{"compound": "Hf3NbC4", "space_group": "Pmmm", "method": "PBEsol+DMFT", "largest lasting moment of a d shell in the paramagnet [μB]": 0.000, "largest instantaneous moment of a d shell [μB]": 1.640, "mass enhancement of the quasiparticles": 1.019}
{"compound": "Al4CuPtRh2", "space_group": "R-3m", "method": "PET-OMat-S (machine-learned potential)", "elastic constant C44 [GPa]": 40.47, "Poisson's ratio (Hill average)": 0.368, "longitudinal speed of sound in a polycrystal [km/s]": 5.214, "transverse speed of sound in a polycrystal [km/s]": 2.380, "elastic Debye temperature [K]": 333.3}
{"compound": "Pb2Zn3S3Te2", "space_group": "R3m", "method": "HSE06", "volume [Å³ per atom]": 28.8}
{"compound": "SnGaCu", "space_group": "F-43m", "method": "LDA", "remark": "without LO-TO splitting", "top optical phonon [cm⁻¹]": 174}
{"compound": "GaNi2In", "space_group": "P4/mmm", "method": "SevenNet-l3i5 (machine-learned potential)", "volume [Å³ per atom]": 14.0}
{"compound": "GaRhV6", "space_group": "Pm-3", "method": "vdW-DF3-opt1", "density of states within about 0.2 eV of the Fermi level [states/eV per atom]": 1.112}
{"compound": "Ba3NP", "space_group": "P63/mmc", "method": "rev-vdW-DF2", "calculated band gap [eV]": 0.57}
{"compound": "BaSrMo2O8", "space_group": "Pm", "system": "+1.6% biaxial strain in the (100) plane", "method": "HSE06", "calculated band gap [eV]": 5.62, "lab value": "BaSrMo2O8 (alloy, I41/a): band gap = 4.71 eV (nanostructure, UV-visible absorption)"}
{"compound": "TiSiC2", "space_group": "R3m", "system": "at 1.5 GPa", "method": "PBEsol on HSE06 bands + SOC", "remark": "doubtful", "electron mobility at 300 K (mean over directions) [cm²/(V s)]": 79.37, "electron mobility at 300 K (in the basal plane) [cm²/(V s)]": 84.29, "electron mobility at 300 K (along c) [cm²/(V s)]": 69.52}
{"compound": "SnMgTe2", "space_group": "P3m1", "method": "r²SCAN", "remark": "doubtful: it includes the strain energy of another functional's geometry", "energy of formation [eV per atom]": -0.52}
{"compound": "Ta2V2Si4Sb3P", "space_group": "I4mm", "method": "PBEsol", "energy of formation [eV per atom]": -0.38}
{"compound": "Zn2Sn2MgO5", "space_group": "R3m", "method": "HSE06", "volume [Å³ per atom]": 14.6}
{"compound": "AgRh2Ca2", "space_group": "C2/m", "method": "MACE-MPA-0 (machine-learned potential)", "volume [Å³ per atom]": 21.7}
{"compound": "GaAl3N4", "space_group": "P3m1", "system": "+1.5% uniaxial strain along [0001]", "method": "DSH", "calculated smallest direct gap [eV]": 5.205, "lab value": "Al0.75Ga0.25N (alloy, wurtzite, P63mc): band gap = 5.25 eV (film, 300 K, deep-UV photoluminescence)"}
{"compound": "PdIrZr6", "space_group": "I4/mmm", "method": "PBEsol", "resistivity at 300 K [μΩ cm]": 46.4}
{"compound": "L21 AlCo2Ta", "system": "(001) in-plane biaxial strain of -2.25%", "method": "M06-SX", "net moment [μB per atom]": 0.50, "lab value": "unstrained AlCo2Ta (L2_1, Fm-3m): saturation moment per atom = 0.375 μB"}
{"compound": "In4Pt3", "space_group": "R-3m", "system": "using the Rh3In4 cell parameters", "method": "HSE06", "calculated band gap [eV]": 0.00}
{"compound": "ZnSr2O2I2", "space_group": "C2/m", "method": "PET-MAD-S 1.6 (machine-learned potential)", "shear modulus (Hill average) [GPa]": 15.77, "Young's modulus (Hill average) [GPa]": 41.18, "Poisson's ratio (Hill average)": 0.306, "longitudinal speed of sound in a polycrystal [km/s]": 3.346, "transverse speed of sound in a polycrystal [km/s]": 1.770, "elastic Debye temperature [K]": 202.0}
{"compound": "In3GaAl3Sb7", "space_group": "R3m", "method": "PET-MAD-S 1.6 (machine-learned potential)", "shear modulus (Hill average) [GPa]": 23.76, "Young's modulus (Hill average) [GPa]": 60.92, "elastic constant C11 [GPa]": 82.38, "elastic constant C12 [GPa]": 30.77, "elastic constant C13 [GPa]": 25.68, "elastic constant C33 [GPa]": 90.59}
{"compound": "Hf2O", "space_group": "Pnnm", "method": "PBEsol", "electron-phonon coupling constant λ": 0.237, "electrons' mean free path at 300 K [nm]": 9.014}
{"compound": "AuFeF6", "space_group": "R-3", "method": "HSE06", "remark": "without LO-TO splitting", "top optical phonon [cm⁻¹]": 586}
{"compound": "CdCaBr2", "space_group": "R-3m", "method": "r²SCAN", "calculated band gap [eV]": 1.96}
{"compound": "Cd2TaAlB8", "space_group": "P6/mmm", "method": "MS0", "energy of formation [eV per atom]": 0.05}
{"compound": "NaCaBN2", "space_group": "I-4m2", "method": "PET-MAD-S 1.6 (machine-learned potential)", "lowest optical phonon at the zone centre (negative if imaginary) [cm⁻¹]": 129.0}
{"compound": "InAuLaSr", "space_group": "F-43m", "method": "PBEsol", "lowest optical phonon at the zone centre (negative if imaginary) [cm⁻¹]": 41.20}
{"compound": "AuScS2", "space_group": "R-3m", "method": "DD-r2SCANH", "calculated smallest direct gap [eV]": 3.116}
{"compound": "HgPb3Se4", "space_group": "P4/mmm", "method": "HSE06", "calculated band gap [eV]": 0.00}
{"compound": "TiSi3C4", "space_group": "Amm2", "system": "biaxially strained by +2% in the (001) plane, cell otherwise fixed", "method": "PBEsol", "calculated smallest direct gap [eV]": 1.646}
{"compound": "SrO2", "space_group": "C2/c", "method": "BLYP+D3(BJ)", "volume [Å³ per atom]": 15.5, "lab value": "SrO2 (I4/mmm): volume = 13.76 Å³/atom (diffraction)"}
{"compound": "Ni2HfSi3", "space_group": "P-4m2", "method": "HSE06", "calculated band gap [eV]": 0.00}
{"compound": "MoTa2", "space_group": "Fmmm", "method": "PET-OMat-S (machine-learned potential)", "bulk modulus [GPa]": 204}
{"compound": "Mg6TeS4Se", "space_group": "Cm", "method": "GLLB-SC", "calculated band gap [eV]": 5.43}